First-principles data

O2SnZn (space group #99) | PBE+D3(BJ) (remark: doubtful: the cell is unstable against strain in DFT) | elastic tensor component C11 90.59 GPa | elastic tensor component C12 84.07 GPa | elastic tensor component C13 9.24 GPa | elastic tensor component C33 20.16 GPa | elastic tensor component C44 -5.25 GPa
Cd3F8Sr (space group #221), under 2 GPa | PBEsol | calculated Eg 3.5 eV
K2S (space group Fm-3m) | LDA | atomic volume 31 Å^3/atom [expt.: volume 33.65 Å³/atom (diffraction)]
c-boron nitride, uniaxially strained by +1.2% along [110] | GW (G₀W₀@PBE) | calculated smallest direct gap 10.69 eV [expt.: BN (hexagonal (layered), P63/mmc): smallest direct gap 6.42 eV (film, 300 K, photocurrent excitation spectroscopy)]
AlGaIn2SSe3 (space group #156), uniaxially strained by +0.8% along [1-100] | PBE+D3(BJ) | orientationally averaged effective hole mass (harmonic average) 0.237 m0 | E_strained − E_unstrained 0.333 meV per atom | uniaxial tensile stress (negative in compression) 0.548 GPa
NiPdSi2 (space group #11), (001) biaxial strain, ε = +0.75% | PET-OMat-S (machine-learned potential) | atomic volume 14 Å^3/atom
Ga4SeTe3 (space group #187) | PBE+D3(BJ) | GH 17.10 GPa | E_VRH 42.46 GPa | highest phonon frequency at q = 0 for the cell used in the calculation 286.4 cm^-1 | energy difference ΔE with respect to the P3m1 ordered configuration -0.082 meV per atom | Poisson's ratio (Voigt–Reuss–Hill average) 0.242
H2RbTl (space group #123) | PBEsol (remark: without LO-TO splitting) | ω_max(Γ) 707 cm^-1
cobalt monoaluminide (space group #166), (0001) biaxial strain, ε = -1% | PBEsol | atomic volume 12 Å^3/atom
In2SSe (space group #187) | LDA | electron band mass 0.09 m0
CaAu2In (space group Fm-3m), on the lattice of YAu2In | PET-OMAD-S (machine-learned potential) | lowest ω_opt(Γ) (< 0 if imaginary) 54.89 cm^-1
CoCr3Na4O8 (space group #10) | PBE+U | unit cell dimension a 5.202 Å | lattice parameter b 5.998 Å | length of lattice vector c 5.634 Å | β angle of the conventional unit cell 107.9 °
zinc metasilicate (space group #12), uniaxially strained by -2.25% along [010] | HSE06@PBE | calculated Eg 4.8 eV
Mo3N4Zr (space group #10) | PET-MAD-S 1.6 (machine-learned potential) | K0 278 GPa
Al3Cu (space group #12), uniaxially strained by +2.4% along [100] | EAM (force field) | E_strained − E_unstrained 4.460 meV per atom | uniaxial tensile stress (negative in compression) 4.119 GPa
Ge3Si5 (space group #215), (111) biaxial strain, ε = -2.4% | PBE | unit cell dimension a 5.495 Å | mass per unit volume 3.589 g/cm3 | ⟨dNN⟩ 2.361 Å | shortest center-to-vertex distance in the Ge coordination polyhedron 2.381 Å | longest Ge–X distance (X = first-shell neighbor) 2.413 Å | strain component in the direction normal to (111) 0.952 %
CdCu2O3 (space group #119) | MACE-MPA-0 (machine-learned potential) (remark: doubtful: it relaxed to a cell whose proportions differ from the given one's by over 8%) | K0 92 GPa
Cd5S3Se2 (space group R3m), at 4 GPa | PBEsol | atomic volume 25 Å^3/atom
La5Pb3 (space group P63/mcm) | PBE | atomic volume 36 Å^3/atom
B2 FeCo (space group Pm-3m) | PBE | DOS within ~0.2 eV of EF 0.719 states/eV per atom | near-EF spin polarization -61.63 % | GH 92.31 GPa | E_VRH 238.6 GPa | elastic tensor component C11 265.2 GPa | elastic tensor component C12 155.0 GPa
bcc cobalt metal | revPBE | magnetization M 1.8 μB/atom [expt.: saturation moment per atom 1.41 μB (bcc)]
silver niobium oxide (space group #227) | PW91 | electron band mass 0.43 m0
GdScTe2 (space group #166) | SevenNet-0 (machine-learned potential) | atomic volume 28 Å^3/atom
CdO6Sn2Zn (space group #146) | LDA | unit cell dimension a 5.371 Å | length of lattice vector c 14.21 Å | mass per unit volume 7.173 g/cm3 | ⟨dNN⟩ 2.046 Å | shortest center-to-vertex distance in the O coordination polyhedron 2.029 Å | longest O–X distance (X = first-shell neighbor) 2.253 Å